* TiSnS4 in No. 74, -1.5% biaxial strain in the (001) plane: DFT (PBEsol) theoretical energy band gap 0.00 eV
* LuYTa2O8 in C2, on the lattice of LaYTa2O8: DFT (PBE) theoretical energy band gap 4.14 eV
* Pb7S5Te2 in No. 12: HSE06@PBE theoretical energy band gap 0.58 eV
* BiFeO3 in No. 99, at 2 GPa: rev-vdW-DF2 theoretical energy band gap 0.37 eV
* AlGa2P3O12 in No. 5, +3% uniaxial strain along [010], other dimensions held: HSE06@PBE theoretical energy band gap 6.47 eV
* zinc blende SiSn, -1% uniaxial strain along [111]: revPBE theoretical energy band gap 0.21 eV
* Ag2PbGeSe4 in No. 82: DFT (PBEsol) theoretical energy band gap 0.39 eV
* MgPbZr2S6 in No. 25, +1% biaxial strain in the (100) plane, other dimensions held: DFT (PBEsol) theoretical energy band gap 1.40 eV
* Mn6SnGe in No. 123: MS2 (remark: not the ground state) theoretical energy band gap 0.00 eV
* Ge2ZrO6 in No. 71: DFT (r2SCAN) theoretical energy band gap 1.26 eV
* FeNi2Ge in No. 123, +2% biaxial strain in the (001) plane, other dimensions held: LDA (VWN) (remark: not the ground state) theoretical energy band gap 0.00 eV
* Sn3Ge3N8 in No. 146: DFT (PBEsol) (remark: doubtful) theoretical energy band gap 0.70 eV
* GaAs: WC theoretical energy band gap 0.36 eV [experiment: band gap = 1.35 eV (cubic)]
* RbBa2PCl2 in No. 187: PBE0 theoretical energy band gap 2.63 eV
* TiW4 in No. 69, -1.6% biaxial strain in the (001) plane: DFT (PBEsol) theoretical energy band gap 0.00 eV
* CoMoS2Se2, sheet, -1.5% uniaxial strain in its plane, at right angles to a shortest lattice vector: hybrid DFT (HSE06) theoretical energy band gap 0.00 eV
* rutile GeO2, +2.25% shear strain between [110] and [001]: HSE06@PBE theoretical energy band gap 3.43 eV [experiment: unstrained GeO2 (rutile, P42/mnm): band gap = 4.68 eV]
* Ge2SeTe in No. 166, at 0.5 GPa: B3LYP theoretical energy band gap 1.10 eV
* BaTaTe3 in No. 194: DFT (PBE) theoretical energy band gap 0.00 eV
* GeSiO4 in No. 82, +1% uniaxial strain along [001]: HSE06@PBE theoretical energy band gap 6.70 eV
* PbZrO2Se in No. 123: DFT (PBE) theoretical energy band gap 1.05 eV
* MoGeSi in No. 63, -1% biaxial strain in the (010) plane: DFT (PBEsol) theoretical energy band gap 0.00 eV
* InGaO3 in No. 148, -2.4% uniaxial strain along [1-100], other dimensions held: hybrid DFT (HSE06) theoretical energy band gap 3.31 eV [experiment: unstrained InGaO3 (β-Ga2O3 type, C2/m): band gap = 3.3 eV (approximate)]
* MoSSe in P-6m2, +1% biaxial strain in the (0001) plane: DFT (PBE) theoretical energy band gap 0.46 eV [experiment: MoSSe (P3m1): optical gap = 1.78 eV (film, 1 layer, 0 K, photoluminescence of the neutral exciton)]